DFT results

C40 vanadium disilicide (P6<sub>2</sub>22); DFT-LDA; volume: 12.3 Å³ per atom [experimental value: volume 12.82 Å³/atom (diffraction)]
delafossite silver indium oxide, +2.4% axial strain in the [1-100] direction; PET-OMat-S (machine-learned potential) (remark: without LO-TO splitting); highest zone-center phonon frequency: 558 cm⁻¹ [experimental value: unstrained AgInO2 (3-layer polytype, R-3m): highest zone-centre phonon 614 cm⁻¹ (powder, Raman)]
Be2Zn2SeS3 (Cm); GGA-PBEsol; volume: 17.2 Å³ per atom
Sc2O2S (P-3m1), +1.5% biaxial strain in the (0001) plane; r2SCAN meta-GGA; computed band gap: 2.49 eV
potassium lutetium sulfide (R-3m), same cell size and shape as KInS<sub>2</sub>; r2SCAN meta-GGA; lowest optical phonon at the zone centre (negative if imaginary): 113.3 cm⁻¹
wurtzite beryllium telluride; HSE06 hybrid DFT; volume: 22.3 Å³ per atom
LaTeF (P6<sub>3</sub>/mmc), same cell size and shape as LaSeF; HISS+SOC; computed band gap: 1.40 eV
ZrTaSnS<sub>6</sub> (P3m1), at 3 GPa; DFT-LDA; volume: 19.0 Å³ per atom
In<sub>6</sub>WO<sub>12</sub> (R-3); r2SCAN meta-GGA; lowest optical phonon at the zone centre (negative if imaginary): 92.94 cm⁻¹; mean electronic relative permittivity: 4.821; long-wavelength refractive index (mean over directions): 2.196; birefringence (extraordinary less ordinary index): -0.063
CuAlSn<sub>2</sub>O<sub>6</sub> (R3), at 4 GPa; GGA-PBEsol; density of states within about 0.2 eV of the Fermi level: 0.674 states/eV per atom
GaAl<sub>5</sub>NAs<sub>5</sub> (P3m1); HSEsol; computed smallest direct gap: 0.564 eV; hole mass (harmonic mean over directions): 0.258 m_e
BaCaGe<sub>2</sub>O<sub>6</sub> (Fm-3m); SCAN (remark: doubtful); hole mass (harmonic mean over directions): 0.970 m_e
bromine monochloride (Cmcm), -1% (100) biaxial strain; r²SCAN+D3(BJ) (remark: doubtful: it relaxed to a cell whose proportions differ from the given one's by over 8%); lowest optical phonon at the zone centre (negative if imaginary): 33.99 cm⁻¹
CdHgIn<sub>2</sub>F<sub>10</sub> (P-1), same cell size and shape as ZnHgIn<sub>2</sub>F<sub>10</sub>; DD-r²SCANH; computed smallest direct gap: 6.943 eV
Li2TaNbSe6 (R3); HSE06 hybrid DFT; formation energy: -0.87 eV per atom
Hf<sub>2</sub>ZrSSe<sub>5</sub> (Cm), +2% (001) biaxial strain; MACE-MPA-0+D3(BJ) (machine-learned potential) (remark: without LO-TO splitting); highest zone-center phonon frequency: 276 cm⁻¹
Hg<sub>4</sub>Se<sub>3</sub>Te (R3m), +2.4% (11-20) biaxial strain; r2SCAN meta-GGA; strain normal to the (11-20) plane: -2.356 %
NbAl<sub>4</sub> (R-3m); r2SCAN meta-GGA; density of states within about 0.2 eV of the Fermi level: 0.492 states/eV per atom; Drude plasma energy (mean over directions): 6.846 eV; Drude plasma energy (in the basal plane): 7.576 eV; Drude plasma energy (along c): 5.082 eV; resistivity times mean free path, ρλ (mean over directions): 8.472 10⁻¹⁶ Ω m²; resistivity times mean free path, ρλ (in the basal plane): 7.300 10⁻¹⁶ Ω m²
Ba<sub>2</sub>CaO<sub>3</sub> (C2/c), [001], [010] shear strain component = +2.4%; DFT-LDA; computed smallest direct gap: 3.032 eV
LaYSiSe (R3m); GGA-PBEsol (remark: doubtful); resistivity at 300 K: 52.3 μΩ cm
MgCdSSe (Pmm2), +1.6% biaxial strain in the (010) plane; HSE06 hybrid DFT; computed band gap: 2.65 eV
In<sub>2</sub>Mg (I4/mcm); HSEsol; lowest optical phonon at the zone centre (negative if imaginary): 21.44 cm⁻¹
half-Heusler ZrPtSn, +3% axial strain in the [001] direction; r2SCAN meta-GGA; lowest optical phonon at the zone centre (negative if imaginary): 157.4 cm⁻¹
HfTi<sub>3</sub>N<sub>4</sub> (Pmmm); GGA-PBEsol; elastic Debye temperature: 744.7 K